Computed values

compound  symmetry  case  theory  result  experiment
Cd₈Ag₅Pd₃  Pmm2  -  r²SCAN  magnetic moment 0.00 μB per atom  -
Ca3Al2P4  C2/c  -  r²SCAN  calculated band gap 1.55 eV  -
PbV2O6  C2/m  -  r2SCAN, averaged at 300 K  mean hole mass 2.83 mₑ  -
BeLaSi  P6₃/mmc  -  linear response in PBEsol  electron-phonon coupling λ 0.63  -
Cs2PdS2  Immm  -  HSE  calculated least direct gap 2.66 eV  -
Zn₃HgSe₄  P-43m  -  r²SCAN  volume 24.3 Å³ per atom  -
LiZn2O(BO3)  Pc  -  r2SCAN, averaged at 300 K  mean hole mass 1.94 mₑ  -
ZrNb2GeC2  P63/mmc  -  GGA-PBEsol  mean linear thermal expansion at 300 K in the full quasi-harmonic approximation by PBEsol 6.7 10⁻⁶/K; share of the other modes' expansion at 300 K that stiffening modes cancel, by PBEsol 0.0 %  -
Hg₃Cs₂Ge₂S₈  P-1  -  r2SCAN+rVV10  magnetic moment 0.00 μB per atom  -
LiNa₃K₂Sb₂  P-4m2  -  r²SCAN  calculated band gap 1.62 eV  -
AgPO3  P21/c  no spin  r2SCAN+rVV10  bulk modulus 28 GPa  -
LaZnGeI  P-3m1  -  r²SCAN  electronic permittivity 10.57  -
LaNaGe₂Se₄  Cm  -  r²SCAN  volume 26.7 Å³ per atom  -
RbTlBr2  P4/mmm  -  r2SCAN+rVV10  formation energy -1.47 eV per atom  -
hexagonal Laves phase Mg₂Ca  -  -  phonons alone in r2SCAN, at 300 K  mean free path of electrons at 300 K in r2SCAN 15.9 nm  -
BiAsO₃  P2₁/m  -  r²SCAN  density 7.59 g/cm³; energy above competing phases 44 meV/atom; cohesive energy 4.03 eV/atom  -
LaHoO2Te  I4mm  -  r²SCAN  density 7.49 g/cm³; energy above competing phases 27 meV/atom  -
ZnAgF₃  Pm-3m  -  r2SCAN, with polar phonons by Feynman's polaron  mass of the electrons' large polaron 1.616 mₑ  -
WCaN₃  P1  -  at 0 K, PBEsol  largest clamped Pockels coefficient r 42.11 pm/V; largest clamped n³r 1504.8 pm/V; largest clamped n³r over the permittivity along the field 53.26 pm/V  -
IrScY₂Cl₃  P2₁/m  -  GGA-PBEsol  density 5.05 g/cm³; states at Fermi level 0.49 per eV per atom  -
BiAg₂SbS₄  Imma  -  HSE  calculated band gap 1.01 eV  -
Ba₁₀Te₈I₉Cl₃  P4  -  HSE  calculated least direct gap 1.63 eV  -
SnCdNa₂S₄  I-42m  -  r2SCAN+rVV10  magnetic moment 0.00 μB per atom  -
willemite-II Si3N4  I-43d  -  GGA-PBEsol  volume 9.6 Å³ per atom  Si3N4 (P63/m): volume = 10.40 Å³/atom (295 K, diffraction)
Tl₃Hg₄Pd₂Pr  I4/mmm  -  a learned potential, Reuss's bound at 300 K, on a structure that the potential relaxed and DFT didn't  Reuss bulk modulus at 300 K by a learned potential 64.8 GPa  -
B1 ytterbium arsenide  -  -  r2SCAN+rVV10  magnetic moment 0.00 μB per atom  -
Cd₂LaSbO₆  P4₂/n  -  an optimally tuned hybrid with spin-orbit coupling  calculated band gap 3.45 eV  -
Al₂Ru  Fddd  -  r²SCAN  energy above competing phases -82 meV/atom  -
BeScB  P-6m2  -  GGA-PBEsol  logarithmic mean energy of the phonons that couple 29.3 meV; London penetration depth without defects 47 nm; coherence length without defects 46 nm; spread of the superconducting gap over the Fermi surface 51 %; product of λ and the phonons' mean square energy 1130 meV²  -
NaBiSe2  R-3m  -  r²SCAN  density 6.02 g/cm³; energy above competing phases -74 meV/atom; cohesive energy 2.96 eV/atom  NaBiSe2 (NaCl type, disordered cations, Fm-3m): density = 6.4 g/cm³ (powder, pycnometer)
Pd₂ScSb  Fm-3m  -  r²SCAN  density 8.90 g/cm³; cohesive energy 4.54 eV/atom; states at Fermi level 0.324 per eV per atom  -
Ga₂ZnGeN₄  Pmn2₁  element: Ge  r2SCAN+rVV10, harmonic  root-mean-square displacement of Ge along one axis at 298 K by r2SCAN with dispersion forces 0.053 Å  -